Calculated properties

Compound & Space group & Method & Cell volume per atom [A^3/atom] & experiment \\
\hline
IrGe & Pnma, #62 & MACE-MPA-0 (a learned potential that was trained on PBE), at its own relaxed structure and not DFT's & 16 & volume 15.37 Å³/atom (diffraction) \\